Ge1 Ir1 (Pnma, No. 62), at 12 GPa by SOGGA → volume 14.4 A^3/atom [lab value: Ge1 Ir1 (Pnma) at ambient pressure: volume 15.37 Å³/atom (diffraction)]
Hg5 Mg1 S2 Te4 (P3m1, No. 156), +2.4% (0001) biaxial strain by PBEsol+D3 → volume 30.0 A^3/atom
Ni2 Si2 Ti1 Zr1 (P-4m2, No. 115) by SevenNet-l3i5 (machine-learned potential) → volume 15.5 A^3/atom
BaCuPS4 (I-4) by r²SCAN0 → volume 26.4 A^3/atom
coronene (P21/c, No. 14), at 2 GPa by rVV10 → volume 8.6 A^3/atom [lab value: C24H12 (P21/c) at ambient pressure: volume 9.92 Å³/atom (diffraction)]
Co2 Fe1 Ni1 (I-4m2, No. 119), +0.8% (001) biaxial strain by DFT-PBEsol → volume 10.6 A^3/atom
Ca1 Ir5 (P6/mmm, No. 191) by PET-OMat-S (machine-learned potential) → volume 17.6 A^3/atom
Co1 Mo3 Ru4 (Cmm2, No. 35) by rVV10 → volume 14.6 A^3/atom
Au1 Sr2 Zn1 (P21/m, No. 11), +0.75% (001) biaxial strain by DFT-PBEsol → volume 29.4 A^3/atom
C6 Ge1 Sn1 Zr6 (R3m, No. 160) by DFT-r2SCAN → volume 17.6 A^3/atom
rock-salt mercury(II) selenide by OFR2 → volume 23.1 A^3/atom [lab value: HgSe (F-43m): volume 27.98 Å³/atom (diffraction)]
Au1 Bi3 Co1 Cu1 (P-3m1, No. 164), -0.8% (11-20) biaxial strain by MACE-MPA-0 (machine-learned potential) → volume 22.3 A^3/atom
hcp argon (P63/mmc, No. 194), at 1 GPa by r²SCAN+D3(BJ) → volume 31.3 A^3/atom
In7 Te10 (R32, No. 155), at 1.5 GPa by SevenNet-l3i5 (machine-learned potential) → volume 35.5 A^3/atom [lab value: In7 Te10 (R32) at ambient pressure: volume 35.52 Å³/atom (diffraction)]
Fe3Mn2PdNi6 (Pmm2) by DFT-HSE06 (remark: doubtful: the cell isn't fully relaxed) → volume 12.5 A^3/atom
Co1 In1 Mg1 Zr1 (F-43m, No. 216) by SevenNet-0 (machine-learned potential) → volume 17.7 A^3/atom
Ni5 Pu1 (P6/mmm, No. 191), +0.5% (0001) biaxial strain by DFT-PBEsol → volume 13.1 A^3/atom [lab value: unstrained Ni5 Pu1 (P6/mmm): volume 13.62 Å³/atom (diffraction)]
Cl1 H1 Li2 (R-3m, No. 166) by vdW-DF-cx → volume 13.3 A^3/atom
Ba1 F1 La1 S2 (P4/nmm, No. 129) by DFT-HSE06 → volume 26.0 A^3/atom
Al1 In3 P2 Sb2 (P-4m2, No. 115) by mBEEF → volume 28.3 A^3/atom
Mn1 Ni2 (Pnma, No. 62) by MACE-MPA-0 (machine-learned potential) → volume 11.7 A^3/atom
Cu3AsTe4 (Pm) by DFT-PBEsol → volume 26.0 A^3/atom
cubic perovskite BaSiO3 (Pm-3m) by GAM → volume 11.4 A^3/atom
Nb9 Ta2 (C2/m, No. 12), +4.5% [001] uniaxial strain by PET-OMAD-S (machine-learned potential) → volume 17.7 A^3/atom